First-principles data

We ran LDA (VWN) on MoReS2Se2 (Cm, no. 8) (+1.6% biaxial strain parallel to (100)) and found that its electronic density of states near the Fermi level (within about 0.2 eV) is 0.464 states/eV per atom.
We ran SevenNet-l3i5 (machine-learned potential) on Ta2TiC3 (P-3m1, no. 164) (-2.25% biaxial strain parallel to (11-20)) and found that its E(ε) − E(0) is 19.65 meV atom⁻¹ and its half-trace of the in-plane stress tensor (compression negative) is -13.18 GPa.
We ran LDA+U on Li2Mg3F8 (R-3m, no. 166) (remark: doubtful) and found that its reciprocal of the direction-averaged inverse hole effective mass is 3.760 m0.
We ran MACE-MPA-0 (machine-learned potential) on NaLiCu2Se2 (P4mm, no. 99) (uniaxial [001] strain of +3%) (remark: without LO-TO splitting) and found that its maximum zone-center phonon frequency (no LO-TO splitting) is 229 cm-1.
We ran DFT (PBE) on Sc2NbCo5B2 (P4/mbm, no. 127) and found that its a-axis lattice constant is 8.762 Å and its lattice parameter c is 3.077 Å.
We ran PBE+U on Li2VMo2O8 (P1, no. 1) and found that its maximum site-projected spin moment is 1.890 Bohr magnetons.
We ran r2SCAN meta-GGA on Ta5NbC3 (Cm, no. 8) (-1% biaxial strain parallel to (100)) and found that its a-axis lattice constant is 16.30 Å, its cell length b is 3.084 Å, its lattice parameter c is 4.897 Å, its calculated density is 13.94 g/cm^3, its average distance from each atom to its closest neighbor is 2.178 Å and its d_min(C–first shell) is 2.172 Å.
We ran PBE+D4 on Cu3Se2 (P-421m) (+2% biaxial strain in the (001) plane, other dimensions held) and found that its electronic density of states near the Fermi level (within about 0.2 eV) is 0.849 states/eV per atom.
When LiCl (rock-salt, Fm-3m) at ambient pressure is measured, the band gap is 9.5 eV (approximate). We ran GLLB-SC on rock-salt LiCl (Fm-3m) (at 6 GPa) and found that its calculated band gap is 10.83 eV.
When cubic silver oxide (Pn-3m, no. 224) is calculated with DFT (PBEsol), the lowest zone-centre optic mode frequency (negative when imaginary) is 43.92 cm-1.
Measurements on unstrained Mo2N (I41/amd) find a volume of 11.76 Å³/atom (diffraction). When beta-dimolybdenum nitride (+2% biaxial strain parallel to (001)) is calculated with MACE-MPA-0 (machine-learned potential), the atomic volume is 12.5 Å^3/atom.
When Nb2AsP (Cm, no. 8) (uniaxial [100] strain of +1%) is calculated with DFT (PBE), the atomic volume is 16.9 Å^3/atom.
We ran PBE+D3(BJ) on In5NP3As (Cm, no. 8) (remark: doubtful: it includes the strain energy of another functional's geometry) and found that its E_f is -0.07 eV/atom.
We ran LAK on TiNi2Al (Fm-3m) and found that its atomic volume is 13.0 Å^3/atom.
We ran DFT (PBEsol) on Sb2TiFeO6 (Pmm2) (remark: not the ground state) and found that its calculated density is 5.659 g/cm^3, its average distance from each atom to its closest neighbor is 1.923 Å, its a-axis lattice constant is 3.612 Å, its cell length b is 7.460 Å, its lattice parameter c is 4.827 Å and its average of the 5 shortest interatomic distances from the Ti site is 1.911 Å.
We ran TPSS on Ca2BiNbO6 (I4/m, no. 87) (using the Sr2BiNbO6 cell parameters) and found that its conduction-band effective mass is 0.64 m0.